Al2 Lu1 O6 Y1 in P$\bar{3}$m1, uniaxially strained by +1% along [1$\bar{1}$00] / revTPSS / mean atomic volume 11.5 Å³ per atom
C3 Ti2 V2 in R3m, under 6 GPa pressure / WC / mean atomic volume 10.2 Å³ per atom
Ni2 Ru1 W1 in I4/mmm / PET-OMat-S (machine-learned potential) / mean atomic volume 12.8 Å³ per atom
Cs2 H2 Te1 in C2/c, ε$_{biax}$ = +1% in the (010) plane / DFT (r2SCAN) / mean atomic volume 35.7 Å³ per atom
cubic perovskite BaNbO$_3$ in Pm$\bar{3}$m, ε$_{biax}$ = +1% in the (110) plane / rMS-RPBEl / mean atomic volume 14.1 Å³ per atom [measured: unstrained BaNbO3 (Pm-3m): volume = 13.18 Å³/atom (diffraction)]
Sr2Mg2ZnAu3Al4 in Cm / DFT (PBEsol) / mean atomic volume 21.2 Å³ per atom
Ta2SiC in P63/mmc / PET-OMAD-S (machine-learned potential) / mean atomic volume 13.6 Å³ per atom
B2ClBr5 in Pm / rev-vdW-DF2 / mean atomic volume 29.4 Å³ per atom
D022 VAl3 in I4/mmm / DFT (r2SCAN) / mean atomic volume 14.4 Å³ per atom
NaSrHfNbO6 in F-43m, +1% biaxial strain in the (001) plane / SevenNet-0+D3(BJ) (machine-learned potential) / mean atomic volume 13.6 Å³ per atom
H8 Si1 in I$\bar{4}$m2, under 1 GPa pressure / rev-vdW-DF2 (remark: doubtful: two programs disagree under rev-vdW-DF2) / mean atomic volume 10.1 Å³ per atom
Pt1 Ta1 in Pm$\bar{3}$m / HSE12 / mean atomic volume 16.6 Å³ per atom
Co1 Ni4 Pd2 in Imm2 / MACE-MPA-0 (machine-learned potential) / mean atomic volume 12.3 Å³ per atom
MgIn$_2$Te$_4$ (magnesium indium telluride) in I422, under 4 GPa pressure / DFT (PBEsol) / mean atomic volume 28.3 Å³ per atom
Br1 Cl3 Cs2 I2 Sn1 in Fmm2 / DFT (r2SCAN) / mean atomic volume 37.7 Å³ per atom
VTe$_2$ (vanadium ditelluride) in R3m, under 0.5 GPa pressure / r²SCAN+D3(BJ) / mean atomic volume 25.3 Å³ per atom [measured: VTe2 (C2/m) at ambient pressure: volume = 24.47 Å³/atom (diffraction)]
NaBaOH in P4/nmm / MACE-MPA-0 (machine-learned potential) / mean atomic volume 17.9 Å³ per atom
orthorhombic strontium molybdate(IV) / DFT (r2SCAN) / mean atomic volume 12.6 Å³ per atom
Ba5 Sn1 in P4/mmm / DFT (r2SCAN) / mean atomic volume 57.0 Å³ per atom
CH$_8$AsN$_3$O$_4$ in P2$_1$/c, under 2 GPa pressure / PET-MAD-S 1.6+D3(BJ) (machine-learned potential) / mean atomic volume 8.4 Å³ per atom [measured: CH8AsN3O4 (P21/c) at ambient pressure: volume = 9.58 Å³/atom (295 K, diffraction)]
C$_6$H$_3$I$_3$ in P2$_1$2$_1$2$_1$, under 4.5 GPa pressure / rVV10 / mean atomic volume 15.1 Å³ per atom [measured: C6H3I3 (P212121) at ambient pressure: volume = 18.62 Å³/atom (161 K, diffraction)]
D022 TaPd$_3$ / DFT (PBEsol) / mean atomic volume 15.0 Å³ per atom [measured: volume = 15.01 Å³/atom (diffraction)]
Al6 Cu1 Ru2 in C2/m, C2/m ordered phase / DFT (r2SCAN) / mean atomic volume 16.4 Å³ per atom
C$_{13}$H$_{10}$N$_4$S$_5$ in C2, under 2 GPa pressure / rVV10 / mean atomic volume 11.0 Å³ per atom